Simulation summary

Crystal & Space group & System & experiment & Functional & Remark & Top optical phonon [cm⁻¹] \\
\hline
Al$_3$Ru$_2$Ti & Pm & - & - & PBEsol & without LO-TO splitting & 435 \\
Be$_2$MgN$_2$ & P$\bar{3}$m1 & - & - & r²SCAN & without LO-TO splitting & 806 \\
Cu$_2$Ti & P6/mmm & - & - & SevenNet-l3i5 (machine-learned potential) & without LO-TO splitting & 248 \\
ordered Mg$_{0.6}$Zn$_{0.4}$Te & I$\bar{4}$m2 & - & - & PBEsol & without LO-TO splitting & 294 \\
Cu$_2$V & P6/mmm & - & - & PBEsol & without LO-TO splitting & 271 \\
kotulskite (palladium monotelluride) & P6$_3$/mmc & -1.5% [0001] uniaxial strain & - & HSE06 & without LO-TO splitting & 195 \\
ordered YScSe$_{1.5}$S$_{0.5}$ & Pm & -2% (001) biaxial strain & - & PBEsol & without LO-TO splitting & 340 \\
S$_6$Sn$_3$Te$_2$W & P3m1 & constrained to the WMo$_3$S$_6$Te$_2$ lattice & - & r²SCAN+rVV10 & without LO-TO splitting & 408 \\
MgScZr$_4$ & Cmmm & - & - & PET-MAD-S 1.6 (machine-learned potential) & without LO-TO splitting & 246 \\
rhombohedral perovskite CuLaO$_3$ & - & -1% (10$\bar{1}$0) biaxial strain & - & r²SCAN & without LO-TO splitting & 607 \\
calcium metaborate & Cccm & - & - & r²SCAN & without LO-TO splitting & 1248 \\
KPtO6I & P312 & +1.5% biaxial strain in the (11-20) plane, other dimensions held & - & PBEsol & without LO-TO splitting & 639 \\
Cl$_3$MgRb & Pm$\bar{3}$m & - & - & PBEsol & without LO-TO splitting & 277 \\
ordered In$_{0.75}$Al$_{0.25}$Sb$_{0.5}$As$_{0.5}$ & C2 & at 1.5 GPa & - & SevenNet-l3i5 (machine-learned potential) & without LO-TO splitting & 343 \\
AlBaMgSn$_2$ & I$\bar{4}$m2 & - & - & SevenNet-0 (machine-learned potential) & without LO-TO splitting & 206 \\
N & P42/mnm & - & N2 (Pa-3): highest zone-centre phonon 2328 cm⁻¹ (Raman) & CHGNet 0.3.0+D3(BJ) (machine-learned potential) & without LO-TO splitting & 2352 \\
K$_6$O$_2$S & P$\bar{3}$1m & at 3 GPa & - & PBEsol & without LO-TO splitting & 339 \\
Ge$_2$TaW & Pm & - & - & PET-OMat-S (machine-learned potential) & without LO-TO splitting & 262 \\
LiRuZn$_2$ & Fm$\bar{3}$m & - & - & PET-MAD-S 1.6 (machine-learned potential) & without LO-TO splitting & 402 \\
ordered InP$_{0.2}$As$_{0.8}$ & I$\bar{4}$m2 & - & - & PET-OMAD-S+D3(BJ) (machine-learned potential) & without LO-TO splitting & 313 \\
CsTlTiCl5Br & Imm2 & - & - & SevenNet-0 (machine-learned potential) & without LO-TO splitting & 298 \\
zirconium ditelluride & P2$_1$/m & - & - & PBEsol & without LO-TO splitting & 202 \\
As$_2$BiCd$_2$SbSn$_2$ & C2 & +2.4% [100] uniaxial strain & - & r²SCAN & without LO-TO splitting & 199 \\
PtS$_3$Se$_3$Sn$_2$ & Cm & -1% (001) biaxial strain & - & r²SCAN+rVV10 & without LO-TO splitting & 333 \\